Computed values

With LDA, we obtain for Ta2S(001) surface (No. 57) a surface energy per unit area of 1.00 J/m^2.
With r2SCAN+rVV10, we obtain for Ni3S4 (No. 227) a net spin moment of 0.04 Bohr magnetons per atom.
With r²SCAN, we obtain for the (11-2) surface of NaAg15Al16Te8Se24 (P1) a surface energy per unit area of 0.42 J/m^2.
Calculations on AlRu2Ge (No. 225) with r²SCAN yield a net spin moment of 0.00 Bohr magnetons per atom.
Calculations on Sc4TaN5 (P63/mmc) with r2SCAN+rVV10 yield an E_form of -2.13 eV per atom.
Calculations on K2Si4O9 (No. 2) with DD-RSH-CAM yield a computed Eg^dir − Eg (DD-RSH-CAM) of 0.09 eV.
Calculations on Sb2OF8 (C2/c) with r2SCAN+rVV10 yield a computed E_gap of 3.64 eV.
With r²SCAN, we obtain for RuMgLa (No. 12) an E_form of -0.20 eV per atom.
With r2SCAN+rVV10, we obtain for AlAu3Sc4(0001) surface (No. 166) a surface energy per unit area of 1.59 J/m^2.
With r²SCAN, we obtain for Ba2Au7Ga12 (P-3) an E_form of -0.38 eV per atom.
Calculations on SrBaSiS4 (No. 11) with an estimate of Ce³⁺'s light (r2SCAN+U ΔSCF and a learned potential's force constants) yield an estimated Ce³⁺ Stokes shift of 0.51 eV and an estimated PL linewidth of each Ce(III) doublet component at T = 300 K of 275 meV.
With HSE06, we obtain for Zn2AgBO4 (No. 121) a computed E_gap of 2.12 eV.
With r²SCAN, we obtain for Mo20B11P (No. 89) (spin-paired calculation) a density of 9.02 g/cm3, a cohesive energy Ec of 6.14 eV per atom and a total DOS at the Fermi energy of 0.553 per eV per atom.
With r2SCANh, we obtain for InCuSiS4 (No. 82) a computed minimum direct band gap of 2.69 eV, a computed energy gap including spin-orbit interaction of 2.62 eV, a density of 3.65 g/cm3 and an energy relative to competing phases of -7 meV per atom.
With PBEsol, at the ground state's structure, we obtain for SrB2S4 (No. 148) an estimated EC − E_5d(Ce³⁺) of 1.01 eV.
Calculations on CdAg5Mg2 (No. 123) with r2SCAN+rVV10 yield a G of 22 GPa and a Young's modulus of 62 GPa.
Calculations on Zr2Lu2O7 (No. 12) with an estimate of Ce³⁺'s light (r2SCAN+U ΔSCF and a learned potential's force constants) yield an estimated Ce³⁺ Stokes shift of 0.25 eV and an estimated PL linewidth of each Ce(III) doublet component at T = 300 K of 211 meV.
With r²SCAN, we obtain for Zr2Y3N4 (No. 164) a density of 6.13 g/cm3, an energy relative to competing phases of 45 meV per atom, a cohesive energy Ec of 6.49 eV per atom and a total DOS at the Fermi energy of 0.22 per eV per atom.
Calculations on ZnCaSi3O8 (No. 2) with r²SCAN yield a G of 42 GPa and a Young's modulus of 108 GPa.
With r²SCAN, we obtain for CsCl-type CdLu(100) surface (No. 221) a surface energy per unit area of 1.34 J/m^2.
With r2SCAN+rVV10, we obtain for NbTaSe (No. 129) a crystal elongation from the Wulff construction of 1, a flatness of the Wulff polyhedron of 5.49, an area fraction of the dominant facet family in the Wulff shape of 72 %, a weighted surface energy of the Wulff shape of 0.659 J/m^2, a formation energy ΔEf for a 5 nm crystallite of -0.466 eV per atom and a sphericity of the equilibrium crystal shape of 0.60.
With r²SCAN, we obtain for Na2KP3O9 (No. 2) an energy of the self-trapped hole level above the valence band maximum of 2.83 eV and a hole self-trapping energy of 1.232 eV.
With r²SCAN, we obtain for RhGa3 (P42/mnm) a V/N of 17.3 Å^3/atom. In the lab, RhGa3 (Cmc21) shows a volume of 15.56 Å³/atom (diffraction).
With r²SCAN, we obtain for Sr2BeN2 (I4/mmm) a density of 4.09 g/cm3, an energy relative to competing phases of -32 meV per atom and a cohesive energy Ec of 4.38 eV per atom.